How well do first-principles methods describe BaZn2Sn2 (P4/nmm)?

Density: calculated: DFT (PBE) 6.38 g/cm³; DFT (PBEsol) 6.757 g/cm³; r2SCAN meta-GGA 6.56 g/cm³; r2SCAN+rVV10 6.68 g/cm³ | lab: 6.63 g/cm³ (CaBe2Ge2 type, measured density)
Lattice constant a: calculated: DFT (PBEsol) 4.723 Å | lab: 4.69 Å (diffraction); 4.746 Å (powder X-ray diffraction)
Lattice constant c: calculated: DFT (PBEsol) 11.07 Å | lab: 11.33 Å (diffraction)
Volume: calculated: DFT (PBEsol) 24.7 Å³/atom; r2SCAN+rVV10 25.13 Å³/atom; r2SCAN meta-GGA 25.59 Å³/atom; PET-OMat-S (machine-learned potential) 26.44 Å³/atom; DFT (PBE) 26.3 Å³/atom | lab: 24.92 Å³/atom (diffraction)